DFT results

Calculations on cubic SrHfO3 (at 3 gigapascals) with GW (G₀W₀@PBE) yield a calculated E_g (direct) of 5.879 eV. When SrHfO3 (Pnma) is measured, the band gap is 6.1 eV (film, spectroscopic ellipsometry). With PBE0@PBE, we obtain for Y4AsO4Cl (space group #10) a calculated E_g (direct) of 2.669 eV. With PBE+D3(BJ), we obtain for AlB7N8 (space group #44) (at 4 gigapascals) a calculated E_g (direct) of 2.819 eV. Calculations on LaPbAlTiO6 (space group F-43m) with PBEsol yield a calculated E_g (direct) of 2.694 eV. With PBE+D3(BJ), we obtain for As2Se3 (space group #12) (under biaxial strain of +3% in the (100) plane) a calculated E_g (direct) of 0.523 eV. Experiment gives unstrained As2Se3 (phase not stated) a smallest direct gap of 2.2 eV (single crystal, optical absorption and photoconduction). With PBEsol0, we obtain for CaCd2Sb2 (space group #164) (remark: doubtful: the step to a band edge, which was taken from another method's bands, may not hold here) a calculated E_g (direct) of 1.236 eV. With PBEsol, we obtain for brownmillerite Ba2In2O5 (under uniaxial strain of -0.75% in the [100] direction) a calculated E_g (direct) of 0.964 eV. In experiments on Ba2In2O5 (Ima2), the optical gap is 2.94 eV (at an unstated temperature, by diffuse reflectance spectroscopy, on a polycrystal). Calculations on a free-standing 2D crystal of NbS2Cl2 (cell parameters taken from NbS2Br2) with rSCAN yield a calculated E_g (direct) of 1.819 eV. With PBE, we obtain for orthorhombic CaTiO3 (space group Pnma) a calculated E_g (direct) of 2.406 eV. In the lab, it shows a smallest direct gap of 3.5 eV (orthorhombic perovskite, Gamma-Gamma, approximate). With HSE06@PBE, we obtain for InGa2AlO6 (space group R3) (+2.4% biaxial strain in the (0001) plane) a calculated E_g (direct) of 3.985 eV. With GW (G₀W₀@PBEsol), we obtain for GeSi11 (space group #8) (under biaxial strain of +3.6% in the (001) plane) a calculated E_g (direct) of 1.077 eV. Calculations on GaAl4P4As (space group #160) (at 2 gigapascals) with PBEsol yield a calculated E_g (direct) of 1.850 eV. Calculations on ZrSSe (space group #12) (under uniaxial strain of +0.75% in the [010] direction) with GLLB-SC yield a calculated E_g (direct) of 1.269 eV. With LDA, we obtain for MoSeTe (space group #164) (under biaxial strain of -2.4% in the (0001) plane) a calculated E_g (direct) of 1.210 eV. With HSE06@PBE, we obtain for Cd4TeSe3 (space group P-43m) a calculated E_g (direct) of 1.282 eV. With PBE, we obtain for HfGeO4 (space group #65) a calculated E_g (direct) of 1.667 eV. With optB88-vdW, we obtain for TaSbO5 (space group #63) a calculated E_g (direct) of 0.793 eV. With PBE+D4, we obtain for Ga2SiO5 (space group #62) a calculated E_g (direct) of 3.293 eV. With PW91, we obtain for MgZnO2 (space group #187) (under uniaxial strain of -0.8% in the [0001] direction) a calculated E_g (direct) of 2.091 eV. Experiment gives MgZnO2 (alloy, P63mc) a band gap of 4.5 eV (film). With HSE06@PBE, we obtain for MgCdPb2O4 (space group #6) (under +3.6% shear between [001] and [010]) a calculated E_g (direct) of 3.110 eV. Calculations on InAlAsP (space group #25) with rSCAN yield a calculated E_g (direct) of 1.565 eV. With r2SCAN, we obtain for CdHgSe2 (space group #160) (remark: doubtful: the gap is so narrow that the bands may be crossed or inverted) a calculated E_g (direct) of 0.034 eV. Calculations on SiGe (space group #51) (under biaxial strain of -2.4% in the (100) plane) with GW (G₀W₀@PBE) yield a calculated E_g (direct) of 0.573 eV. Calculations on K2TeOF4 (space group #63) (at 10 gigapascals) with HSE06@PBE yield a calculated E_g (direct) of 6.300 eV.